## titanium tantalum vanadium oxide (TiTaVO6) in P42nm, tetragonal
DFT-HSE06 results
calculated least direct gap: 2.44 eV

## Li4TeO5 in I4/m
DFT-HSE06 results
calculated least direct gap: 4.91 eV

## Tl2(HF2)F in Immm
DFT-HSE06 results
calculated least direct gap: 4.43 eV

## Sb2O5 in C2/c
DFT-HSE06 results
calculated least direct gap: 2.32 eV
calculated band gap with spin-orbit coupling: 2.29 eV
measured: Sb2O5 (phase not stated): band gap = 3.0 eV (anodic passive film on the metal)

## RuOCl4 in I4, tetragonal
HSE06+D3 results
calculated least direct gap: 2.24 eV
density: 3.00 g/cm³
energy above competing phases: 122 meV/atom

## cesium indium oxide (CsInO2) in Pbca, orthorhombic
DFT-HSE06 results
calculated least direct gap: 3.50 eV

## Bi4Te3S3 in R3m
HSE06+D3 results
calculated least direct gap: 0.56 eV
density: 7.72 g/cm³
energy above competing phases: 15 meV/atom
measured: Bi2Te1.5S1.5 (alloy, R-3m): band gap = 0.2 eV (ARPES at 10-80 K)

## PdGe3O8 in Cmmm, orthorhombic
DFT-HSE06 results
calculated least direct gap: 2.71 eV
calculated band gap with spin-orbit coupling: 2.62 eV
density: 6.56 g/cm³
energy above competing phases: 34 meV/atom

## Cs2AgTaTe4 in Fddd
r2SCAN+rVV10 results
calculated least direct gap: 1.88 eV

## CsPb2I5 in Cmmm
DFT-HSE06 results
calculated least direct gap: 2.16 eV
calculated band gap with spin-orbit coupling: 1.19 eV

## calcium vanadium oxide (Ca2V2O7) in C2/m, monoclinic
DFT-HSE06 results
calculated least direct gap: 4.94 eV
measured: Ca2V2O7 (P-1): band gap = 2.67 eV (powder, UV-visible absorption edge)

## MoSi2N4 in P63/mmc, hexagonal
r2SCAN+rVV10 results
calculated least direct gap: 2.24 eV

## Ba3Ta2O5N2 in Cmc21
r2SCANh results
calculated least direct gap: 2.52 eV
calculated band gap with spin-orbit coupling: 2.48 eV
density: 7.97 g/cm³
energy above competing phases: -3 meV/atom

## Ga2Se5 in C2/m
DFT-HSE06 results
calculated least direct gap: 2.25 eV
calculated band gap with spin-orbit coupling: 1.83 eV

## zirconium titanium sulfide (ZrTiS6) in Pm, monoclinic
DFT-HSE06 results
calculated least direct gap: 1.49 eV

## copper gold oxide (CuAu3O6) in P1, triclinic
DFT-HSE06 results
calculated least direct gap: 2.11 eV